Calculated properties

B2 CoAl (space group Pm-3m, no. 221), +1% uniaxial strain along [001] / GGA-PBEsol / phonon resistivity ρph perpendicular to c at T = 300 K: 3.990 μΩ-cm / phonon resistivity ρph parallel to c at T = 300 K: 3.831 μΩ-cm / electron-phonon coupling strength λ: 0.066 / electron MFP at 300 K: 62.03 nm [measured: unstrained CoAl (Pm-3m): resistivity 14 μΩ cm (295 K)]
Hf2CN (space group R3m, no. 160) / GGA-PBEsol / cell length a: 3.490 Å / cell length c: 16.98 Å / D_calc: 10.66 g cm⁻³ / average nearest-neighbor distance: 2.123 Å
diamond (C), -2% biaxial strain in the (001) plane / DFT-LDA / calculated electronic band gap: 3.95 eV [measured: unstrained C (diamond, Fd-3m): band gap 5.5 eV (bulk)]
AlBN2 (space group P3m1, no. 156), -2.25% uniaxial strain along [1-100] / GGA-PBE / hole conductivity effective mass (directional harmonic mean): 0.847 mₑ / elastic strain energy: 4.959 meV per atom / σ_uniaxial (tensile > 0): -8.418 GPa
BaCl2 (space group Fm-3m, no. 225), on the lattice of SrCl2 / GW (G0W0 from PBE) / calculated smallest valence-to-conduction band gap at the same k-point: 7.855 eV
Lu (space group P6_3/mmc, no. 194) / r2SCAN meta-GGA / DOS near EF (about ±0.2 eV): 1.680 states/eV per atom / average band velocity magnitude at EF: 2.966 10⁵ m/s
zinc-blende AlAs (space group F-43m, no. 216), +0.8% uniaxial strain along [001] / GFN1-xTB (tight binding) (remark: without LO-TO splitting) / highest-frequency Γ mode without LO–TO splitting: 337 cm⁻¹ [measured: unstrained AlAs (zinc blende, F-43m): highest zone-centre phonon 363 cm⁻¹ (Raman)]
ordered AlAs0.5P0.5 (space group P3m1, no. 156) / PET-OMAD-S (machine-learned potential) / shear modulus (VRH average): 38.03 GPa / E_Hill: 97.43 GPa / stiffness matrix element C11: 130.0 GPa / stiffness matrix element C12: 54.71 GPa / stiffness matrix element C13: 37.30 GPa / stiffness matrix element C33: 148.6 GPa
rhombohedral Al4C3, +0.75% uniaxial strain along [0001] / GGA-PBEsol / cell length a: 3.336 Å / cell length c: 25.17 Å / D_calc: 2.957 g cm⁻³ / average nearest-neighbor distance: 1.973 Å / minimum distance from Al to its nearest neighbors: 1.931 Å / longest center-to-vertex distance in the Al coordination polyhedron: 2.182 Å [measured: unstrained Al4C3 (D7_1, R-3m): a = 3.329, c = 24.933 Å; unstrained Al4C3 (R-3m): density 3 g/cm³ (X-ray density, X-ray diffraction)]
CdCl2 (space group R-3m, no. 166), +2.4% uniaxial strain along [11-20] / PET-MAD-S 1.6+D3(BJ) (machine-learned potential) / elastic strain energy: 2.050 meV per atom / σ_uniaxial (tensile > 0): 1.076 GPa
rock-salt YSe (space group Fm-3m, no. 225) / GGA-PBEsol / bulk modulus B0: 88 GPa [measured: bulk modulus 82 GPa (powder, high-pressure energy-dispersive XRD)]
zinc-blende BeSe (space group F-43m, no. 216), -1.5% uniaxial strain along [111] / GGA-PBEsol / cell volume per atom: 16.8 Å³ per atom
Sr2ZnN2 (space group I4/mmm, no. 139) / GGA-PBEsol / calculated electronic band gap: 0.77 eV
rock-salt CaS (space group Fm-3m), at 2 GPa / GGA-PBE / hole conductivity effective mass (directional harmonic mean): 0.494 mₑ / shear modulus (VRH average): 42.37 GPa / E_Hill: 104.5 GPa / stiffness matrix element C11: 143.7 GPa / stiffness matrix element C12: 26.02 GPa
SrZn2P2 (space group P-3m1, no. 164) / GGA-PBEsol / cell volume per atom: 19.9 Å³ per atom
AgCu2Sb (space group P-6m2) / GGA-PBEsol / D_calc: 8.536 g cm⁻³ / average nearest-neighbor distance: 2.535 Å / cell length a: 4.055 Å / cell length c: 4.873 Å / Ag-site bond length averaged over the 6 nearest neighbours: 2.638 Å